| crystal | space group | case | functional | remark | result | measured |
|---|---|---|---|---|---|---|
| La2O3 | R-3c, no. 167 | - | MN15 | - | computed largest eigenvalue gap in the neighborhood of the Fermi level 6.417 eV; computed gap between the highest occupied and lowest unoccupied levels 6.417 eV | La2O3 (P-3m1): band gap 5.4 eV (single crystal, optical absorption edge) |
| InGa5Al2N8 | P-4m2 | S substituting for N (next to 1 Al and 3 Ga), 1 in 16 | r²SCAN | - | computed largest eigenvalue gap in the neighborhood of the Fermi level 1.986 eV; computed gap between the highest occupied and lowest unoccupied levels 0.000 eV | - |
| ZnIn2TiO6 | R3, no. 146 | N_O defect (3-fold site), 1 out of 24 | HSE12 | doubtful | computed largest eigenvalue gap in the neighborhood of the Fermi level 2.903 eV | - |
| defect stannite ZnGa2Se4 | - | - | GGA-PBEsol | - | computed largest eigenvalue gap in the neighborhood of the Fermi level 1.060 eV; computed gap between the highest occupied and lowest unoccupied levels 1.060 eV | band gap 2.44 eV (defective stannite, single crystal, 0 K, temperature-dependent optical absorption) |